Simulation summary

PBE+U run on NaZnVF6 [P4_2nm] finished: maximum spin magnetic moment on a single atom = 1.900 Bohr magnetons
DFT (PBE) run on L12 Pd3Fe [Pm-3m] finished: N(E) within ~0.2 eV of E_F = 0.832 states/eV per atom, avg. Fermi velocity v_F = 2.884 10⁵ m/s, spin polarization P close to the Fermi level = -49.53 %, maximum spin magnetic moment on a single atom = 3.264 Bohr magnetons; vs lab value: ordered moment 2.86 μB (Cu3Au type, for Fe)
RPBE run on Sc2PBr [P4/mmm] finished: volume per atom = 19.5 Å³ per atom
PET-OMat-S (machine-learned potential) run on BaPbH4 [P-6m2] finished: volume per atom = 14.9 Å³ per atom
DFT (PBEsol) run on NiBi2PbO6 [R3] finished: volume per atom = 13.6 Å³ per atom
DFT (PBEsol) run on Sc2InGaS6 [P-6m2] finished: volume per atom = 21.6 Å³ per atom
rigid-ion Morse (force field) run on Sr4ZrO6 [R-3c] finished: incompressibility = 73 GPa
GW (G₀W₀@PBE) run on ScCu2AlO4 [P2/m] finished: calculated lowest direct bandgap = 3.129 eV
DFT (PBEsol) run on inverse trirutile Fe2TeO6, spins alternating (100) planes finished: maximum spin magnetic moment on a single atom = 3.347 Bohr magnetons; vs lab value: Fe2TeO6 (P42/mnm): ordered moment 4.19 μB (powder, for Fe, 4.2 K, neutron diffraction)
PBE+D3(BJ) run on BiSbTe3 [Pmc2_1], +1.6% biaxial strain in the (001) plane, other dimensions held finished: direction-averaged hole mass m_h (harmonic mean) = 0.213 m_e, energy difference ΔE with respect to the unstrained lattice = 4.034 meV per atom, mean in-plane normal stress in the tension-positive convention = 1.220 GPa; vs lab value: BiSbTe3 (R-3m): hole mass 0.14 m_e (single crystal, cyclotron mass, field normal to sample surface, p-type metallic sample, Shubnikov-de Haas oscillations)
DFT (PBEsol) run on body-centered tetragonal In finished: second-order elastic constant C13 = 42.88 GPa, second-order elastic constant C33 = 48.29 GPa, second-order elastic constant C44 = 12.64 GPa, Poisson's ratio (Voigt–Reuss–Hill average) = 0.450, speed of sound (longitudinal, polycrystalline) = 2.572 km s⁻¹, speed of sound (shear waves, polycrystal) = 0.773 km s⁻¹; vs lab value: C13 41.5 GPa (body-centered tetragonal, single crystal, 298 K, adiabatic), C33 44.4 GPa (single crystal, 293 K), C44 6.6 GPa (tetragonal), Poisson's ratio 0.45 (cast), longitudinal speed of sound 2.5 km/s, transverse speed of sound 0.91 km/s
PET-OMAD-S (machine-learned potential) run on In2Al8P5Sb5 [Cm], +1.5% uniaxial strain along [010] finished: energy difference ΔE with respect to the unstrained lattice = 1.233 meV per atom, uniaxial normal stress (compression negative) = 1.062 GPa
DFT (PBE) run on TiWS3Se [P3m1], +1.5% biaxial strain in the (0001) plane, other dimensions held (remark: doubtful) finished: N(E) within ~0.2 eV of E_F = 0.268 states/eV per atom
DFT (PBEsol) run on PbFBr [P4/nmm], on the lattice of PbFCl finished: calculated lowest direct bandgap = 2.431 eV
DFT (PBE) run on LaGaSc2O6 [R3] finished: second-order elastic constant C33 = 205.8 GPa, second-order elastic constant C44 = 59.91 GPa, Poisson's ratio (Voigt–Reuss–Hill average) = 0.311, speed of sound (longitudinal, polycrystalline) = 6.622 km s⁻¹, speed of sound (shear waves, polycrystal) = 3.465 km s⁻¹, Debye temperature (elastic) = 499.5 K
PET-OMat-S (machine-learned potential) run on Ti5C2N3 [I4/mmm], -1.5% uniaxial strain along [001] finished: volume per atom = 9.7 Å³ per atom
DFT (PBE) run on CuIn2Al3O8 [Cm], +0.8% biaxial strain in the (001) plane (remark: doubtful) finished: N(E) within ~0.4 eV of E_F = 0.111 states/eV per atom, spin polarization P close to the Fermi level = -23.16 %
PET-OMat-S (machine-learned potential) run on Mo3Co [Pm-3n] finished: formation energy per atom = 0.06 eV/atom
DFT (PBEsol) run on Ga2AlN3 [P3m1], -1.5% biaxial strain in the (0001) plane, other dimensions held finished: calculated bandgap = 2.46 eV; vs lab value: Ga2AlN3 (alloy, P63mc): band gap 4.09 eV (film, photoluminescence peak)
EAM (force field) run on Pt2Cu3Al5 [P4/mmm] (remark: doubtful: it relaxed to a cell whose proportions differ from the given one's by over 8%) finished: second-order elastic constant C11 = 83.16 GPa, second-order elastic constant C12 = 112.0 GPa, second-order elastic constant C13 = 94.30 GPa, second-order elastic constant C33 = 194.1 GPa, second-order elastic constant C44 = 40.80 GPa
GW (G₀W₀@PBE) run on W2SSe3 [P3m1], +0.75% biaxial strain in the (0001) plane (remark: doubtful) finished: calculated bandgap = 1.41 eV
DFT (PBEsol) run on Lu3AsSe3 [R3m] finished: direction-averaged hole mass m_h (harmonic mean) = 0.439 m_e
DFT-LDA run on Mo4AlSe8 [F-43m] finished: net spin moment = 0.00 μ_B/atom
rev-vdW-DF2 run on WSeTe [P-6m2] finished: formation energy per atom = -0.27 eV/atom
r2SCAN meta-GGA run on HfSi7C8 [R3m] finished: formation energy per atom = -0.27 eV/atom
PBE+D3(BJ) run on TiAsCl [P3m1] (remark: without LO-TO splitting) finished: highest Γ-point phonon frequency = 321 cm^-1
DFT (PBEsol) run on antiperovskite Sc3AlC [Pm-3m] finished: formation energy per atom = -0.62 eV/atom
DFT (PBEsol) run on NaScBi2Sb2 [Pm] finished: formation energy per atom = -0.34 eV/atom
rev-vdW-DF2 run on Ag3As [Pmm2] finished: volume per atom = 18.1 Å³ per atom
MACE-MPA-0 (machine-learned potential) run on Pb2AlTaO6 [P4/mmm] finished: second-order elastic constant C44 = 105.3 GPa
WC run on NbTi3Si4 [Pmmm] finished: N(E) within ~0.2 eV of E_F = 0.580 states/eV per atom
PET-OMAD-S (machine-learned potential) run on CuHg3S4 [Pmm2], +1% biaxial strain in the (010) plane finished: volume per atom = 22.9 Å³ per atom